Computed values

## Pb2SbBr (P4/mmm, #123)
PET-MAD-S 1.6 (machine-learned potential) results
elastic constant C44: 0.68 GPa

## MgCd2S3 (P3m1)
SevenNet-l3i5 (machine-learned potential) results
elastic constant C44: 13.77 GPa
Poisson's ratio (Hill average): 0.362
longitudinal speed of sound in a polycrystal: 4.388 km/s
transverse speed of sound in a polycrystal: 2.041 km/s
elastic Debye temperature: 233.6 K

## wurtzite HgTe (P63mc), on the lattice of CdTe
SevenNet-l3i5 (machine-learned potential) results
elastic constant C44: 9.94 GPa
Poisson's ratio (Hill average): 0.363
longitudinal speed of sound in a polycrystal: 2.601 km/s
transverse speed of sound in a polycrystal: 1.206 km/s
elastic Debye temperature: 122.0 K
lab value: unstrained HgTe (F-43m): Poisson's ratio = 0.344 (isotropic average of measured elastic constants), longitudinal speed of sound = 2.76 km/s (298 K); unstrained HgTe (zincblende, F-43m): Debye temperature = 148 K (calorimetric, low-temperature limit)

## TiSiC2 (R3m, #160)
PET-OMAD-S (machine-learned potential) results
elastic constant C44: 35.50 GPa
Poisson's ratio (Hill average): 0.329

## Y3Sc3GaN7 (R3m, #160)
PET-OMat-S (machine-learned potential) results
elastic constant C44: 87.34 GPa

## LiMoSe2 (R-3m, #166)
PET-OMAD-S (machine-learned potential) results
elastic constant C44: 31.88 GPa
Poisson's ratio (Hill average): 0.282
longitudinal speed of sound in a polycrystal: 4.129 km/s
transverse speed of sound in a polycrystal: 2.276 km/s
elastic Debye temperature: 293.6 K

## CSi2 (P-3m1, #164)
GFN1-xTB (tight binding) results
elastic constant C44: 49.22 GPa

## YPtGa (P-62m, #189)
PET-OMat-S (machine-learned potential) results
elastic constant C44: 51.49 GPa
Poisson's ratio (Hill average): 0.353
longitudinal speed of sound in a polycrystal: 3.901 km/s
transverse speed of sound in a polycrystal: 1.861 km/s
elastic Debye temperature: 230.1 K

## YScN2 (P4/mmm)
GGA-PBEsol results
elastic constant C44: 140.9 GPa

## Co3PdNi3 (R3, #146)
PET-OMat-S (machine-learned potential) results
elastic constant C44: 68.68 GPa

## rock salt HgSe
r²SCAN results
elastic constant C44: 20.19 GPa
Poisson's ratio (Hill average): 0.373
longitudinal speed of sound in a polycrystal: 3.057 km/s
transverse speed of sound in a polycrystal: 1.376 km/s
elastic Debye temperature: 160.7 K
lab value: HgSe (F-43m): Poisson's ratio = 0.361 (isotropic average of measured elastic constants), Debye temperature = 151 K

## NiMgZn2 (P4/mmm)
PET-OMat-S (machine-learned potential) results
elastic constant C44: 72.40 GPa
Poisson's ratio (Hill average): 0.330

## Ni2CuInBi (P3m1)
SevenNet-0 (machine-learned potential) results
elastic constant C44: 18.66 GPa
Poisson's ratio (Hill average): 0.401
longitudinal speed of sound in a polycrystal: 3.130 km/s
transverse speed of sound in a polycrystal: 1.275 km/s
elastic Debye temperature: 165.9 K

## MnTiAsBi (P3m1, #156)
MACE-MPA-0 (machine-learned potential) results
elastic constant C44: 68.78 GPa
Poisson's ratio (Hill average): 0.245
longitudinal speed of sound in a polycrystal: 3.938 km/s
transverse speed of sound in a polycrystal: 2.289 km/s
elastic Debye temperature: 278.2 K

## SnP (Fm-3m, #225), on the lattice of SnAs
LDA results
elastic constant C44: 35.81 GPa

## In5AlAs2Sb4 (P3m1, #156)
PET-OMAD-S (machine-learned potential) results
elastic constant C44: 19.22 GPa
Poisson's ratio (Hill average): 0.303
Vickers hardness (empirical estimate): 3.164 GPa
longitudinal speed of sound in a polycrystal: 3.691 km/s
transverse speed of sound in a polycrystal: 1.961 km/s
elastic Debye temperature: 206.7 K

## ZrMoCN (P3m1, #156)
MACE-MPA-0 (machine-learned potential) results
elastic constant C44: 82.37 GPa
Poisson's ratio (Hill average): 0.314
longitudinal speed of sound in a polycrystal: 6.966 km/s
transverse speed of sound in a polycrystal: 3.626 km/s
elastic Debye temperature: 532.8 K

## wurtzite MgTe (P63mc, #186)
PET-OMAD-S (machine-learned potential) results
elastic constant C44: 10.06 GPa
Poisson's ratio (Hill average): 0.358
longitudinal speed of sound in a polycrystal: 3.694 km/s
transverse speed of sound in a polycrystal: 1.739 km/s
elastic Debye temperature: 181.0 K

## In3Ga2AlAs6 (P-4m2, #115)
PET-OMAD-S+D3(BJ) (machine-learned potential) results
elastic constant C44: 38.54 GPa

## CdHgZnTe3 (P3m1)
PET-OMAD-S (machine-learned potential) results
elastic constant C44: 13.49 GPa
Poisson's ratio (Hill average): 0.340
longitudinal speed of sound in a polycrystal: 3.113 km/s
transverse speed of sound in a polycrystal: 1.533 km/s
elastic Debye temperature: 161.0 K

## WC-type NbN
PET-MAD-S 1.6 (machine-learned potential) results
elastic constant C44: 197.8 GPa

## FeCo2Pd (P4mm, #99)
PET-OMat-S (machine-learned potential) results
elastic constant C44: 95.07 GPa
Poisson's ratio (Hill average): 0.317
longitudinal speed of sound in a polycrystal: 5.235 km/s
transverse speed of sound in a polycrystal: 2.710 km/s
elastic Debye temperature: 391.0 K

## ZnSiCS (P3m1, #156)
MACE-MPA-0 (machine-learned potential) results
elastic constant C44: 38.21 GPa
Poisson's ratio (Hill average): 0.307
longitudinal speed of sound in a polycrystal: 6.692 km/s
transverse speed of sound in a polycrystal: 3.529 km/s
elastic Debye temperature: 481.3 K

## ZrPdAuIn (P4mm, #99)
PET-OMat-S (machine-learned potential) results
elastic constant C44: 11.71 GPa
Poisson's ratio (Hill average): 0.389
longitudinal speed of sound in a polycrystal: 3.309 km/s
transverse speed of sound in a polycrystal: 1.409 km/s
elastic Debye temperature: 175.2 K

## In2ScAlO4 (P-3m1)
r²SCAN results
remark: doubtful
elastic constant C44: 47.14 GPa
Poisson's ratio (Hill average): 0.276
longitudinal speed of sound in a polycrystal: 6.384 km/s
transverse speed of sound in a polycrystal: 3.550 km/s
elastic Debye temperature: 500.4 K

## fcc Ir (Fm-3m, #225)
GGA-PBE results
elastic constant C44: 258.9 GPa
Poisson's ratio (Hill average): 0.247
longitudinal speed of sound in a polycrystal: 5.392 km/s
transverse speed of sound in a polycrystal: 3.125 km/s
elastic Debye temperature: 423.2 K
lab value: C44 = 256 GPa (fcc, 298 K), Poisson's ratio = 0.26, longitudinal speed of sound = 5.38 km/s (298 K), transverse speed of sound = 3.05 km/s (fcc), Debye temperature = 420 K (low-temperature value)

## ordered Mg0.25Cd0.5Hg0.25S (P3m1, #156)
PET-OMat-S (machine-learned potential) results
elastic constant C44: 15.24 GPa
Poisson's ratio (Hill average): 0.354
longitudinal speed of sound in a polycrystal: 4.012 km/s
transverse speed of sound in a polycrystal: 1.908 km/s
elastic Debye temperature: 216.9 K

## NaScPBr (R3m, #160)
MACE-MPA-0 (machine-learned potential) results
elastic constant C44: 13.70 GPa
Poisson's ratio (Hill average): 0.264
longitudinal speed of sound in a polycrystal: 4.530 km/s
transverse speed of sound in a polycrystal: 2.564 km/s
elastic Debye temperature: 293.6 K

## CsCl-type RhAl
GGA-PBEsol results
elastic constant C44: 115.9 GPa
Poisson's ratio (Hill average): 0.301
longitudinal speed of sound in a polycrystal: 6.433 km/s
transverse speed of sound in a polycrystal: 3.434 km/s
elastic Debye temperature: 482.6 K

## Ta6BSi2 (P-62m, #189)
SevenNet-l3i5 (machine-learned potential) results
elastic constant C44: 107.0 GPa
Poisson's ratio (Hill average): 0.313
longitudinal speed of sound in a polycrystal: 4.969 km/s
transverse speed of sound in a polycrystal: 2.592 km/s
elastic Debye temperature: 344.8 K

## TiNiSi (F-43m)
GGA-PBEsol results
elastic constant C44: 108.8 GPa
Poisson's ratio (Hill average): 0.254
longitudinal speed of sound in a polycrystal: 7.554 km/s
transverse speed of sound in a polycrystal: 4.336 km/s
elastic Debye temperature: 595.0 K

## InY6Li (P-6m2, #187)
PET-MAD-S 1.6 (machine-learned potential) results
elastic constant C44: 15.16 GPa